{"formula": "Sr4ThO10 (112) surface", "sg": "I4/m, tetragonal", "xc": "r2SCAN", "remark": "perhaps lowered by a distortion", "surface energy [J/m2]": 0.6}
{"formula": "Sc12Co2OsSi2Sb", "sg": "Immm", "xc": "r2SCAN", "density [g/cm³]": 4.67, "cohesive energy [eV/atom]": 4.86}
{"formula": "PtMn", "sg": "P4/mmm, tetragonal", "xc": "r2SCAN", "volume [Å³/atom]": 15, "observed": "volume = 13.79 Å³/atom (diffraction)"}
{"formula": "Hf2ZrSi2", "sg": "P4/mbm", "case": "(111) surface", "xc": "r2SCAN", "surface energy [J/m2]": 2.1}
{"formula": "Al2AuTi", "sg": "P4/mmm, tetragonal", "xc": "r2SCAN", "net moment [μB/atom]": 0.0}
{"formula": "Nb3ZrN5", "sg": "Cm, monoclinic", "xc": "r2SCAN", "bulk modulus [GPa]": 253}
{"formula": "Bi2Pd7IrSb6", "sg": "P-3m1, trigonal", "xc": "r2SCAN", "shear modulus [GPa]": 31, "Young's modulus [GPa]": 85}
{"formula": "ZnTiV2O8", "sg": "C2/m", "xc": "HSE06", "calculated least direct gap [eV]": 3.79, "density [g/cm³]": 3.87, "energy above competing phases [meV/atom]": 43}
{"formula": "TiCoLa2O6", "sg": "P21/c, monoclinic", "xc": "r2SCAN+U (on a learned potential's structures, which DFT didn't relax again where its forces were small, with any size correction from that potential's own relaxations)", "migration barrier for O by vacancies in all three directions [eV]": 0.83}
{"formula": "PtTe4 (10-2) surface", "sg": "P2/m, monoclinic", "xc": "r2SCAN+rVV10", "surface energy [J/m2]": 0.4}
{"formula": "MnMgO3 (100) surface", "sg": "C2/m, monoclinic", "xc": "r2SCAN", "surface energy [J/m2]": 0.9}
{"formula": "AgCuZnSiTe4", "sg": "I-4", "case": "interstitial H", "xc": "r2SCAN, against HSE06's band edges", "defect's donor level, below the conduction-band bottom [eV]": 0.84, "defect's acceptor level, above the valence-band top [eV]": 0.47, "defect's deepest level, from the nearer band edge [eV]": 0.47, "formation energy of interstitial H⁺ at the valence-band top [eV]": 1.29}